{"formula": "PbCa2Si3O9", "sg": "P-1", "xc": "first-order quasi-harmonic phonons in HSE06 (with r2SCAN's k-mesh correction)", "volume at 300 K with vibrations by HSE06 [Å³ per atom]": 13.47, "share of the positive part of the expansion at 300 K that modes with a negative Grüneisen parameter cancel, by HSE06 [%]": 0.00, "lab value": "volume 13.24 Å³/atom (diffraction)"}
{"formula": "TaMgLaCaO6", "sg": "P21", "xc": "first-order quasi-harmonic phonons in HSE06 (with r2SCAN's k-mesh correction)", "volume at 300 K with vibrations by HSE06 [Å³ per atom]": 12.48, "share of the positive part of the expansion at 300 K that modes with a negative Grüneisen parameter cancel, by HSE06 [%]": 0.00}
{"formula": "HfZr2C3", "sg": "Immm", "xc": "first-order quasi-harmonic phonons in HSE06 (with r2SCAN's k-mesh correction)", "volume at 300 K with vibrations by HSE06 [Å³ per atom]": 12.87, "share of the positive part of the expansion at 300 K that modes with a negative Grüneisen parameter cancel, by HSE06 [%]": 0.00}
{"formula": "L12 Ni3Ge", "xc": "first-order quasi-harmonic phonons in HSE06 (with r2SCAN's k-mesh correction)", "volume at 300 K with vibrations by HSE06 [Å³ per atom]": 11.14, "share of the positive part of the expansion at 300 K that modes with a negative Grüneisen parameter cancel, by HSE06 [%]": 0.00}